DFT results

| compound | space group | case | theory | remark | average volume per atom [A^3/atom] | measured |
|---|---|---|---|---|---|---|
| Ba₃In₂O₆ | I4/mmm | - | MACE-MPA-0 (machine-learned potential) | - | 18.1 | volume = 17.33 Å³/atom (diffraction) |
| BaSrTi₂O₆ | P4mm | - | SevenNet-l3i5 (machine-learned potential) | - | 12.9 | - |
| CsSnClI2 | Pmmm | -1.5% uniaxial strain along [010] | PET-MAD-S 1.6 (machine-learned potential) | - | 41.9 | - |
| Ti3Hf2C2N3 | R3m | -1.2% biaxial strain in the (0001) plane | PET-OMat-S (machine-learned potential) | - | 10.6 | - |
| GeY₂S₄ | I4̄m2 | +1.5% [001] uniaxial strain | DFT (PBE) | - | 24.1 | - |
| NbAlMo | P3m1 | - | DFT (PBEsol) | - | 16.0 | - |
| CoAl | R-3m | spins alternating (11-20) planes | DFT (PBEsol) | - | 11.8 | - |
| CdHgZn₂Te₄ | R3m | biaxially strained by +2.25% in the (0001) plane | Stillinger-Weber (force field) | - | 31.7 | - |
| Ni₂Al | P3̄m1 | - | SevenNet-0 (machine-learned potential) | - | 11.6 | - |
| Sn | Imma | - | GFN1-xTB (tight binding) | doubtful | 22.5 | Sn (I41/amd): volume = 27.05 Å³/atom (diffraction) |
| Al4SbAs3 | P-43m | +3% uniaxial strain along [001] | GFN1-xTB (tight binding) | - | 22.8 | - |
| Ca3Ni3Cu5Sn4 | P63mc | - | DFT (PBE) | - | 18.3 | - |